{"compound": "monoclinic I2O5", "space_group": "Cc, No. 9", "method": "r2SCAN+D4", "cell volume per atom [Å³ per atom]": 16.3}
{"compound": "orthorhombic MoVCr2O8", "space_group": "Imm2, No. 44", "method": "r2SCAN+U fit to orders, Monte Carlo", "Curie temperature T_C by total-energy mapping [K]": 158}
{"compound": "orthorhombic BeLi2O2", "space_group": "Iba2, No. 45", "method": "HSE06", "theoretical min. direct gap [eV]": 8.09, "ρ [g/cc]": 2.39}
{"compound": "ZrSbSe2", "space_group": "P-3m1", "method": "r2SCAN+rVV10", "heat of formation [eV atom⁻¹]": -1.14}
{"compound": "tetragonal MnZnI4", "space_group": "P-42c, No. 112", "method": "r2SCAN+U+rVV10", "ρ [g/cc]": 4.65}
{"compound": "double perovskite IrScSr2O6", "method": "r²SCAN", "cell volume per atom [Å³ per atom]": 12.7}
{"compound": "cubic TaLiF6", "space_group": "Fm-3m, No. 225", "method": "HSE06", "theoretical bandgap [eV]": 8.55}
{"compound": "rhombohedral Sb8Te9", "space_group": "R-3m, No. 166", "method": "r2SCAN+rVV10", "cell volume per atom [Å³ per atom]": 32.5, "experiment": "volume 31.85 Å³/atom (293 K, diffraction)"}
{"compound": "hexagonal Pd3SrGe2", "space_group": "P6/mmm, No. 191", "method": "r²SCAN", "heat of formation [eV atom⁻¹]": -0.66}
{"compound": "cubic Fe5O8", "space_group": "F-43m, No. 216", "method": "r²SCAN", "cell volume per atom [Å³ per atom]": 11.1}
{"compound": "cubic IrScF6", "space_group": "Fm-3m, No. 225", "method": "HSE06", "theoretical min. direct gap [eV]": 4.15}
{"compound": "BN", "space_group": "P42/mnm", "method": "HSE06", "theoretical min. direct gap [eV]": 7.34, "experiment": "BN (hexagonal (layered), P63/mmc): smallest direct gap 6.42 eV (film, 300 K, photocurrent excitation spectroscopy)"}
{"compound": "orthorhombic CrCs2Br4", "space_group": "Cmce, No. 64", "method": "PBE", "cell volume per atom [Å³ per atom]": 38.4}
{"compound": "La3Mg4Ag2", "space_group": "P-6", "method": "PBE", "incompressibility [GPa]": 41}
{"compound": "tetragonal Mn7SiO12", "space_group": "P42/nmc, No. 137", "method": "r2SCAN+U", "cell volume per atom [Å³ per atom]": 10.5, "experiment": "Mn7SiO12 (I41/acd): volume 10.38 Å³/atom (diffraction)"}
{"compound": "CdCl2-type CdBr2", "space_group": "R-3m, No. 166", "method": "HSE06", "theoretical min. direct gap [eV]": 4.19, "experiment": "band gap 4.5 eV"}